Calculated properties

Formula  Symmetry  Case  experiment  Theory  Remark  Result
W3S4Se2  -  sheet, +1.2% biaxial strain in its plane  -  GGA-PBEsol  doubtful  hole mass (harmonic mean over directions) 0.419 m_e
intermetallic Ti$_4$MnTl$_2$  I4/mcm  -  -  GGA-PBE  -  largest spin moment on one atom 0.000 μB
InGa$_3$As$_4$ (indium gallium arsenide)  P-43m  (001) biaxial strain, ε = -2.4%  -  PET-OMAD-S+D3(BJ) (machine-learned potential)  -  volume 23 Å³/atom
SrFeCO$_2$  P4/mmm  (100) biaxial strain, ε = +2.4%  -  GGA-PBE  -  net magnetic moment 0.3 μB/atom
6H-silicon carbide  -  -  SiC (3-layer polytype, F-43m): highest zone-centre phonon 795 cm⁻¹ (Raman)  GGA-PBE  without LO-TO splitting  highest zone-center phonon frequency 921 cm-1
Ca$_2$CdSnCl$_8$ (calcium cadmium tin chloride)  P4mm  at p = 3 GPa  -  PBE+D3(BJ)  -  change in volume -8.810 %
intermetallic SmScIr$_4$  F-43m  -  -  GGA-PBEsol  -  density 15.56 g/cm³; mean distance to the nearest neighbour 2.778 Å; lattice constant a 7.439 Å; mean distance from the Sm site to its 16 nearest neighbours 3.119 Å
Hf$_3$TiNb$_2$N$_6$ (hafnium titanium niobium nitride)  C2/m  -  -  GGA-PBE  -  density of states within about 0.4 eV of the Fermi level 0.368 states/eV per atom
FeSbS$_2$Te$_2$  P-6m2  -  -  GGA-PBE  -  density of states within about 0.2 eV of the Fermi level 0.616 states/eV per atom; spin polarisation near the Fermi level -11.98 %; largest spin moment on one atom 1.804 μB
Zr3GeO8  Pmmm  -  Zr3GeO8 (I-42m): volume 10.91 Å³/atom (diffraction)  rigid-ion Morse (force field)  -  volume 12 Å³/atom
tungsten ditelluride  -  nanosheet  -  GGA-PBE  without LO-TO splitting  highest zone-center phonon frequency 240 cm-1
SmCrGe3  P63/mmc  -  -  GGA-PBEsol  -  formation energy -0.5 eV/atom
Ge2Bi2Te5  R3m  -  -  rev-vdW-DF2  -  volume 32 Å³/atom
HfTiSi2  P21/m  -2.4% uniaxial strain along [100], other dimensions held  -  optB88-vdW  -  density of states within about 0.2 eV of the Fermi level 0.270 states/eV per atom
HfTiIr$_2$Si$_4$ (hafnium titanium iridium silicide)  Pm  at p = 4.5 GPa  -  r2SCAN meta-GGA  -  density of states within about 0.2 eV of the Fermi level 0.487 states/eV per atom
hcp Ni  P63/mmc  -0.8% biaxial strain in the (11-20) plane  -  CHGNet 0.3.0 (machine-learned potential)  -  energy relative to the unstrained cell 1.550 meV/atom; mean in-plane stress, positive in tension -2.821 GPa
PdAuSn6Bi2  P2  +2.4% biaxial strain in the (100) plane, other dimensions held  -  GGA-PBEsol  -  energy relative to the unstrained cell 11.39 meV/atom; mean in-plane stress, positive in tension 2.880 GPa
WTa6  Fmmm  -  -  PET-OMat-S (machine-learned potential)  -  shear modulus (Hill average) 42.30 GPa; Young's modulus (Hill average) 118.4 GPa; Poisson's ratio (Hill average) 0.400; longitudinal speed of sound in a polycrystal 3.881 km/s; transverse speed of sound in a polycrystal 1.586 km/s; elastic Debye temperature 204.3 K
Au$_4$C$_2$N$_3$F$_3$  P-62m  -  -  vdW-DF2  -  volume 17 Å³/atom
InGaAlSb$_3$ (indium gallium aluminum antimonide)  P3m1  -  -  DFT-LDA  without LO-TO splitting  highest zone-center phonon frequency 319 cm-1
B1 gallium arsenide  -  -  GaAs (phase not stated): bulk modulus 75.5 GPa (298 K, cubic, from single-crystal elastic constants)  r2SCAN meta-GGA  -  bulk modulus 83 GPa
diplatinum silicide  I4/mmm  [001] axis strained uniaxially by +1%  unstrained Pt2Si (I4/mmm): volume 15.49 Å³/atom (diffraction)  CHGNet 0.3.0 (machine-learned potential)  -  volume 16 Å³/atom
MgCdHg$_2$Te$_4$ (magnesium cadmium mercury telluride)  Pmm2  [001] axis strained uniaxially by +0.75%  -  r2SCAN meta-GGA  -  longest distance from Hg to its first shell of neighbours 2.856 Å; mean transverse strain -0.298 %
BaMnSb$_2$ (barium manganese antimonide)  I4/mmm  [110] axis strained uniaxially by -0.75%  BaMnSb2 (I4/mmm): ordered moment 3.95 μB (for Mn, at 4 K, by neutron diffraction, on a single crystal)  r2SCAN meta-GGA  -  largest spin moment on one atom 4.150 μB; energy relative to the unstrained cell 0.307 meV/atom; uniaxial stress, positive in tension -0.442 GPa